DFT results

Calculations on Bi1 La1 Na2 Te4 (C2) with HSE06 with spin-orbit coupling yield a minimum direct gap minus fundamental gap from HSE06 with spin-orbit coupling of 0.09 eV and a HSE06 band gap reduction due to spin-orbit coupling of 0.68 eV.

With DD-r²SCANH with spin-orbit coupling, we obtain for Au1 Ba1 F1 Se1 (Cmme) a DD-r²SCANH direct–fundamental gap difference E_g,dir − E_g of 0.02 eV.

With r2SCAN, we obtain for Gd3Pd2P4 (R-3m) a formation energy from the elements of -1.4 eV atom⁻¹.

With r2SCAN, we obtain for Os1 Si1 Zr1 (P-62m) (NSP calculation) an atomic volume of 16 Å^3/atom.

With r²SCAN+U, we obtain for Cl4 Co1 Pb1 (I-42d) a density of 4.02 g/cm^3 and a formation energy with respect to competing phases of 42 meV atom⁻¹.

Measurements on KHF2 (tetragonal, I4/mcm) find a density of 2.37 g/cm³ (298 K). Calculations on potassium hydrogen fluoride (Fmm2) with r2SCAN yield a density of 2.40 g/cm^3 and a cohesion energy of 3.64 eV atom⁻¹.

With r2SCAN, we obtain for ZrAuAl (P-6m2) a density of 9.34 g/cm^3, a formation energy with respect to competing phases of -17 meV atom⁻¹, a cohesion energy of 4.92 eV atom⁻¹ and a N(E_F) of 0.26 per eV per atom.

With PBE, we obtain for CsB6 (Pm-3m) a G of 102.2 GPa and a Young's modulus of 242 GPa.

With r2SCAN, we obtain for Cu1 Li3 S2 (Ibam) an atomic volume of 15 Å^3/atom.

Calculations on F7 K1 Mo2 (Fm-3m) with HSE06 yield a magnetic moment per atom of 0.0 μB per atom.

Calculations on Al4 Ce1 Pt4 (I4/mmm) (compare: elements) with RPBE yield a RPBE equilibrium volume of 17.73 Å^3/atom, a RPBE formation energy of -1.014 eV atom⁻¹ and a largest magnetic moment on any atom in GGA-RPBE of 0.00 Bohr magnetons.

Calculations on ZrPtSn (F-43m) with r²SCAN+rVV10 yield a formation energy from the elements of -1.2 eV atom⁻¹.

With r2SCAN, we obtain for Na2BeSi5O12 (I-4) a density of 2.48 g/cm^3, a formation energy with respect to competing phases of 12 meV atom⁻¹ and a cohesion energy of 6.06 eV atom⁻¹.

With r2SCAN, we obtain for In1 Pt2 U2 (P4/mbm) a site magnetic moment (max.) of 2.17 Bohr magnetons, a magnetic polarization J of 0.00 T, an absolute DOS spin polarization at E_F of 0.0 % and a magnetic energy difference ΔE = E_other − E_FM (lowest-energy other order) of -20 meV per magnetic atom.

With PBE, we obtain for NpHg (P4/mmm) an atomic volume of 24 Å^3/atom.

Experimentally, Nd2O2S (P-3m1) has a volume of 18.31 Å³/atom (diffraction). With r2SCAN, we obtain for neodymium oxysulphide (P-3m1) an atomic volume of 19 Å^3/atom.